[r²SCAN] Zr2TiGeO8 (Cmm2): low-frequency dielectric constant = 105.3
[r²SCAN] Na3ScB2O6 (P21/c): low-frequency dielectric constant = 10.5
[r²SCAN] Cu2P2SeS (Cc): low-frequency dielectric constant = 13.2
[r²SCAN] zircon-type VTbO4: low-frequency dielectric constant = 10.9
[r²SCAN] GeO2 (I-42d): low-frequency dielectric constant = 4.9; vs experiment: GeO2 (P42/mnm): static permittivity = 14.5 (single crystal, in the basal plane, infrared reflectance)
[r²SCAN] NbO(AsO4) (P4/n): low-frequency dielectric constant = 13.4
[GGA-PBEsol] Cd2Mg2KAs3 (P-4m2): low-frequency dielectric constant = 21.2
[r²SCAN+rVV10] ordered ZrSe1.5S1.5 (Pm): low-frequency dielectric constant = 10.9
[r²SCAN+rVV10] BaHgO2 (R-3m): low-frequency dielectric constant = 7.7
[r²SCAN] Al2ScNa3F12 (C2): low-frequency dielectric constant = 8.3
[r²SCAN+rVV10] Ga4GeS4 (Pa-3): low-frequency dielectric constant = 11.0
[r²SCAN+rVV10] Bi2CsClF6 (Cmcm): low-frequency dielectric constant = 24.4
[r²SCAN+rVV10] HfS2 (Fd-3m): low-frequency dielectric constant = 33.4; vs experiment: HfS2 (CdI2 type, P-3m1): static permittivity = 20.5 (in the basal plane, 298 K, from oscillator fit to reflectance, infrared reflectance)
[r²SCAN+D4] NbTaO5 (Cm): low-frequency dielectric constant = 25.5
[r²SCAN+rVV10] BaSb2Se4 (P21/c): low-frequency dielectric constant = 30.2
[r²SCAN] VNa2KO4 (I-42m): low-frequency dielectric constant = 7.0
[r²SCAN+rVV10] Na3AlF6 (R3): low-frequency dielectric constant = 5.9; vs experiment: Na3AlF6 (cryolite, P21/c): static permittivity = 8.1
[r²SCAN] KWO2N (P4mm): low-frequency dielectric constant = 33.7
[r²SCAN] Mg4Na3RbF12 (R3): low-frequency dielectric constant = 9.9
[r²SCAN+rVV10] TaScS4 (P2/c): low-frequency dielectric constant = 38.5
[r²SCAN+rVV10] RaPb2Cl6 (P-3m1): low-frequency dielectric constant = 27.7
[r²SCAN+rVV10] CuI (P-3m1): low-frequency dielectric constant = 7.4; vs experiment: CuI (phase not stated): static permittivity = 6.5 (4 K)
[r²SCAN+rVV10] ordered HgI1.5Br0.5 (Cm): low-frequency dielectric constant = 15.6
[HSE] MgI2O6 (P21): low-frequency dielectric constant = 6.2